Computed values

glauberite sodium calcium sulfate
functional: r2SCAN
average volume per atom: 12.6 Å3/atom
measured: volume = 12.88 Å³/atom (diffraction)